DFT results

* hexagonal ReRu2 in P63/mmc, hexagonal: LDA atomic volume 13.4 Å3/atom
* tetragonal AuO2Y2 in I4/mmm, tetragonal: optB88-vdW average DOS within approximately ±0.2 eV of the Fermi level 0.201 states/eV per atom
* rhombohedral Cu2LaPd in R3m, rhombohedral: AM05 calculated electronic band gap 0.00 eV
* hexagonal AsNa2PZn2 in P-6m2, hexagonal: PET-OMat-S (machine-learned potential) stiffness matrix element C44 12.42 GPa, Poisson's ratio from the Hill-averaged bulk and shear moduli 0.236, polycrystalline longitudinal sound velocity 4.278 km/s, isotropic aggregate VS 2.515 km/s, Debye temperature derived from elastic moduli 297.7 K
* HfNAt in Pmmn: PET-MAD-S 1.6+D3(BJ) (machine-learned potential) atomic volume 24.5 Å3/atom
* CoZn5 in R32: HSE06 formation energy from the elements 0.10 eV/atom
* cubic AlIrTiW in F-43m, cubic: r2SCAN average DOS within approximately ±0.2 eV of the Fermi level 0.679 states/eV per atom, mean Fermi velocity ⟨vF⟩ 3.444 10⁵ m/s, spin polarization near EF -29.55 %, largest on-site spin moment 1.187 μB
* β-PbO2 in P42/mnm, -1.2% biaxial strain in the (100) plane: PET-OMAD-S (machine-learned potential) strain energy 1.497 meV/atom, average in-plane stress (σxx + σyy)/2 (tensile > 0) -1.710 GPa
* orthorhombic Ba2CuO3 in Immm, orthorhombic, -1.5% biaxial strain in the (001) plane: HSE06 average DOS within approximately ±0.2 eV of the Fermi level 0.089 states/eV per atom, strain energy 3.655 meV/atom, average in-plane stress (σxx + σyy)/2 (tensile > 0) -2.331 GPa
* trigonal Cd5S2Te4Zn in P3m1, trigonal: HSE06 formation energy from the elements -0.63 eV/atom
* rhombohedral Br6PbPd in R-3m, rhombohedral: SevenNet-l3i5 (machine-learned potential) (remark: without LO-TO splitting) ω_max(Γ) 198 cm^-1
* AlB2-type WB2 in P6/mmm: SevenNet-l3i5 (machine-learned potential) atomic volume 8.9 Å3/atom [measured: volume 8.03 Å³/atom (diffraction)]